rhombohedral As1 Bi4 Fe10 (R-3m, #166) / PBE / cell parameter a 3.732 Å / lattice constant c 67.53 Å
tetragonal Ga1 In1 Te2 (P4/mmm, #123) / r²SCAN / cell parameter a 4.290 Å / lattice constant c 6.075 Å / density 6.532 g/cm3 / nearest-neighbor distance averaged over all atoms 3.033 Å
tetragonal Hf1 O6 Sr2 Ti1 (I4/m, #87) / GLLB-SC (remark: doubtful) / reciprocal of the direction-averaged inverse hole effective mass 2.182 m0
alpha-quartz GeO2 (P3_221, #154) / HSE06 / calculated direct gap E_g,dir 5.174 eV [measured: band gap = 6.6 eV (hexagonal, quartz type)]
rhombohedral S2 Yb1 Zn1 (R-3m, #166) / PBE / density 6.463 g/cm3 / nearest-neighbor distance averaged over all atoms 2.649 Å / cell parameter a 3.832 Å / lattice constant c 18.34 Å / mean distance d_avg of the 6 nearest atoms from the Yb site 2.778 Å
InGaAl2O6 (Cm), -1.5% biaxial strain in the (010) plane / LDA / electron effective mass 0.30 m0
tetragonal Cd2 Cl3 Cs2 I3 (P-4m2, #115) / PBE / electron effective mass 0.15 m0
KLaTe2 (R-3m), -1% uniaxial strain along [1-100] / PBEsol / V/N 37 Å³/atom [measured: unstrained KLaTe2 (R-3m): volume = 38.36 Å³/atom (diffraction)]
wurtzite GaP / r²SCAN (remark: without LO-TO splitting) / highest phonon wavenumber at q = 0 (without LO–TO splitting) 379 cm⁻¹ [measured: GaP (zinc blende, F-43m): highest zone-centre phonon = 367.3 cm⁻¹ (300 K, Raman scattering)]
antifluorite Li2Te (Fm-3m, #225), pressurized to 2 GPa / r²SCAN / V/N 21 Å³/atom [measured: Li2Te (Fm-3m) at ambient pressure: volume = 22.93 Å³/atom (diffraction)]
orthorhombic Ga1 In1 N3 Y1 (Imm2, #44) / PET-OMAD-S (machine-learned potential) (remark: without LO-TO splitting) / highest phonon wavenumber at q = 0 (without LO–TO splitting) 563 cm⁻¹
demicheleite-(Br) (BiSBr) (Pnma), -3% biaxial strain in the (100) plane / PBE+D3(BJ) / calculated band gap 1.9 eV [measured: unstrained BiSBr (SbSI type, Pnma): band gap = 1.88 eV]
monoclinic Co1 Ni1 Si8 W2 (P2/m, #10) / PBE / ΔE_f -0.1 eV atom⁻¹
B1 NaH, [001] axis strained by +2.4%, remaining dimensions unchanged / PBEsol (remark: without LO-TO splitting) / highest phonon wavenumber at q = 0 (without LO–TO splitting) 534 cm⁻¹ [measured: unstrained NaH (Fm-3m): highest zone-centre phonon = 500.3 cm⁻¹ (powder, zone-centre TO phonon)]
Br6 Pb1 Zr1, 2D sheet, ε_biax = +3% in plane / rSCAN / conduction band minimum below the vacuum level 4.4 eV
tetragonal Nb1 O6 Sr2 Ti1 (P4/mmm, #123), -0.8% biaxial strain parallel to (110) / WC / V/N 12 Å³/atom
orthorhombic O9 Sn1 Sr3 Ti2 (Cmmm, #65) / PBE+U / calculated direct gap E_g,dir 3.113 eV
trigonal Al4 C4 Zr1 (P-3m1, #164), pressurized to 12 GPa / r²SCAN / electronic density of states near the Fermi level (within about 0.4 eV) 0.106 states/eV per atom
tetragonal Au2 Cu1 In1 (P4/mmm, #123), +1% biaxial strain parallel to (001) / PBEsol / electronic density of states near the Fermi level (within about 0.2 eV) 0.300 states/eV per atom / mean carrier speed at the Fermi energy 11.26 10⁵ m/s
monoclinic Cd4 S1 Se2 Te1 (Cm, #8) / PBEsol / electron effective mass 0.05 m0
monoclinic Ge1 Si3 (Cm, #8) / GFN1-xTB (tight binding) (remark: doubtful) / electron effective mass 0.40 m0
orthorhombic Cd1 O4 Si1 Zn1 (Imma, #74) / PBEsol / calculated band gap 1.6 eV
hexagonal Ge3 Ti5 (P6_3/mcm, #193), -1% strain applied along the [1-100] axis / PBEsol / electronic density of states near the Fermi level (within about 0.4 eV) 0.734 states/eV per atom / strain energy per atom 1.080 meV atom⁻¹ / uniaxial stress (+ tensile, − compressive) -2.201 GPa
monoclinic Pb2 Si1 Sn3 (Cm, #8) / PBEsol / electronic density of states near the Fermi level (within about 0.2 eV) 0.145 states/eV per atom
cubic F6 Na3 Tl1 (Fm-3m, #225) / SCAN / electron effective mass 0.64 m0
tetragonal C2 Hf1 O8 Zr1 (I-4m2, #119), pressurized to 1.5 GPa / PBEsol / V/N 9 Å³/atom
rhombohedral Co3 Fe1 Mn1 Ni3 (R-3m, #166) / PBEsol / cell parameter a 4.922 Å / lattice constant c 12.13 Å / density 9.079 g/cm3 / nearest-neighbor distance averaged over all atoms 2.461 Å / distance from iron to the closest atom in its first coordination shell 2.461 Å / longest Fe bond length in the first coordination shell 2.471 Å
monoclinic Ge2 Ni3 Pd1 Si2 (Pm, #6), +1.6% biaxial strain parallel to (100) / PBE+rVV10L / V/N 14 Å³/atom
MgY2GeO6 (P4/mmm) / PBE0@PBE / calculated band gap 5.3 eV
cubic Hf1 Se2 (Pa-3, #205) / LDA / B_0 106 GPa
Al3AsSb2 (Imm2) / PBE / ΔE_f -0.3 eV atom⁻¹
monoclinic Al2 As1 Sb1 (Cm, #8), -1.6% biaxial strain parallel to (100) / PBEsol / cell parameter a 21.91 Å / lattice parameter b 4.125 Å / lattice constant c 7.137 Å / density 4.093 g/cm3 / nearest-neighbor distance averaged over all atoms 2.512 Å / distance from antimony to the closest atom in its first coordination shell 2.583 Å